Computed values

When ZrInCuSe$_2$S [Cmcm, No. 63] (elements: Cu and In) is calculated with r2SCAN+rVV10, the energy of the cheapest swap of Cu and In is 2.49 eV.

We ran r²SCAN on In$_2$Pt$_2$Ni$_4$N [P4/mmm, No. 123] and found that its energy of formation is -0.22 eV/atom.

We ran r²SCAN on Ta$_2$TiO$_7$ [C2/c, No. 15] and found that its density is 7.57 g/cm³, its energy above competing phases is 19 meV/atom and its cohesive energy is 7.16 eV/atom.

When Bi$_2$S$_3$ [C2/m, No. 12] is calculated with r2SCAN+rVV10, the density is 6.69 g/cm³, the energy above competing phases is 68 meV/atom and the cohesive energy is 3.25 eV/atom. Experiment gives Bi2S3 (Pnma) a cohesive energy of 1393.7 kJ/mol (298.15 K, enthalpy of atomisation at 298 K). Experiment gives Bi2S3 (bismuthinite, Pnma) a density of 6.78 g/cm³.

We ran r²SCAN on Y$_3$La$_3$Cs$_2$Ge$_5$Se$_7$ [P1, No. 1] and found that its shear modulus is 18 GPa and its Young's modulus is 46 GPa.

We ran HSE06 on Pt$_2$Dy$_2$O$_7$ [P2$_1$, No. 4] (remark: 4f levels left out) and found that its theoretical band gap is 1.72 eV.

When SbAsOSeS [P2$_1$/c, No. 14] is calculated with r2SCAN+D4, the density is 4.57 g/cm³ and the energy above competing phases is 68 meV/atom.

When SrMgSiO4 [Pnma] is calculated with HSE06, the theoretical band gap is 6.03 eV.

We ran r2SCAN+rVV10 on AlNaTe$_2$ [Fdd2, No. 43] and found that its bulk modulus is 21 GPa.

When ZnCdHg$_2$S$_4$ [P222$_1$, No. 17] is calculated with r²SCAN, the energy of formation is -0.54 eV/atom.

When Fe$_2$ScSi$_2$ [I4/mmm, No. 139] is calculated with r²SCAN, the energy of formation is -0.54 eV/atom.

When AlScF$_6$ [R$\bar{3}$, No. 148] is calculated with r²SCAN, the volume is 12.9 Å³/atom.

When epsilon-TiO is calculated with r²SCAN, the volume is 10.3 Å³/atom. As measured, TiO (Fm-3m) has a volume of 9.89 Å³/atom (diffraction).

We ran r²SCAN on LuFe2P2 [I4/mmm] and found that its energy of formation is -0.86 eV/atom.

When PdNi$_3$Cs$_2$Te$_4$ [C222, No. 21] is calculated with r²SCAN, the energy of formation is -0.49 eV/atom.

We ran r²SCAN on PtRuLaSi$_2$ (103) [P4/nmm, No. 129] and found that its surface energy is 1.52 J/m2.